DFT results

Crystal	Symmetry	System	Functional	Volume per atom [Å³ per atom]	experiment
NbTa₅Sb₂	P4̄m2	biaxially strained by +2% in the (001) plane	LAK	19.6	-
SnGe	Pmma	-	DFT (PBEsol)	28.9	-
Ag₂SiTeO₆	R3	biaxially strained by +3.6% in the (0001) plane	MACE-MPA-0 (machine-learned potential)	13.3	-
Sb₂PI	P3m1	under 1.5 GPa	PBE+D3(BJ)	26.6	-
GeSi₇	Amm2	under 6 GPa	Tersoff (force field)	19.2	-
TiO₂ (titania)	Fd3̄m	-	DFT (PBE)	24.8	TiO2 (P42/mnm): volume 10.41 Å³/atom (diffraction)
Ni₄SiGe₃	Pm	biaxially strained by +1% in the (001) plane	PET-MAD-S 1.6 (machine-learned potential)	13.1	-
NbP (niobium phosphide)	I4₁md	biaxially strained by -1% in the (001) plane	MACE-MPA-0 (machine-learned potential)	15.4	-
rock-salt LaSb	Fm-3m	at 2 GPa	DFT (PBE)	33.9	LaSb (Fm-3m) at ambient pressure: volume 34.17 Å³/atom (diffraction)
AlCuRbN₂	P4̄m2	-	DFT (PBE)	17.2	-
Mo₂TiHfSi₄	Pmm2	-	DFT (r2SCAN)	15.6	-
AlZr₆SiC₄	P6̄m2	-	PET-MAD-S 1.6 (machine-learned potential)	15.7	-